Task: estimate the DFT-HSE06 result for Li3Ti3VPt4In4 [R3m, #160].
Answer: calculated band-gap energy 0.66 eV

Q: What does r2SCAN+U give for TlPbCuSiO4 [Pc, #7]?
A: The cell volume per atom is 16.5 A^3/atom.

Task: estimate the r2SCAN+rVV10 result for Na3TlF6 [P31c, #159].
Answer: formation energy from the elements -2.62 eV per atom

Task: estimate the Meep, on r2SCAN with the gap of HSE06 result for Pt3TiO8 [R-3m].
Answer: WGP ER (λ = 193 nm) 36.6 dB and TM transmittance of the wire-grid polarizer at 193 nm 23 %

Q: What does DFT-HSE06 give for ThRu2P2 [Pnma, #62]?
A: The calculated E_g (direct) is 0.67 eV.

Q: What does r2SCAN+rVV10 give for tolovkite (IrSbS) [P213]?
A: The cell volume per atom is 18.5 A^3/atom.
Experiment gives IrSbS (Pca21) a volume of 18.23 Å³/atom (diffraction).

Q: What does DFT-r2SCAN give for NbMo2Al [Fm-3m, #225]?
A: The formation energy from the elements is -0.05 eV per atom.

Task: estimate the DFT-PBEsol result for Nd2BiO2 [I4/mmm, #139].
Answer: cell volume per atom 21.8 A^3/atom

Task: estimate the r2SCAN+rVV10 result for CuZn10Mn13Te24 [C222, #21].
Answer: formation energy from the elements -0.50 eV per atom

Q: What does DFT-PBEsol give for the Li2AgAu(111) surface [Fm-3m, #225]?
A: The surface energy σ is 0.88 J/m2.

Q: What does DFT-r2SCAN give for ZnAl4ON4 [R3m, #160]?
A: The formation energy from the elements is -1.63 eV per atom.

Q: What does r2SCAN+rVV10 give for the (0001) surface of LiIrSe2 [P-3m1]?
A: The surface energy σ is 0.61 J/m2.

Q: What does DFT-r2SCAN give for LiSc3As2TeS [P2_1/m, #11]?
A: The formation energy from the elements is -1.62 eV per atom.

Q: What does r2SCAN+U give for NiPdO2 [Pmna, #53]?
A: The maximum local magnetic moment is 1.61 Bohr magnetons, the magnetisation μ_0M is 0.00 T and the min(E_non-FM) − E_FM is -29.5 meV per magnetic atom.

Task: estimate the perturbation theory (r2SCAN) result for Y3Au3Bi4 [I-43d] (temperature: 300, bands: hse06, carriers: holes, doping: 19).
Answer: high-frequency dielectric constant used as input to AMSET 29.8

Q: What does DFT-r2SCAN give for NdPdSn [P-62m, #189]?
A: The mass density is 8.87 g/cc, the energy relative to the most stable decomposition products is -73 meV per atom and the electronic DOS g(E_F) is 0.32 per eV per atom.